How well do first-principles methods describe Tl6TeO6 (R-3)?

### Volume
| source | value | notes |
|---|---|---|
| r2SCAN+U | 19.48 Å³/atom | calculated |
| r2SCAN | 19.48 Å³/atom | calculated |
| expt. | 19.02 Å³/atom | diffraction |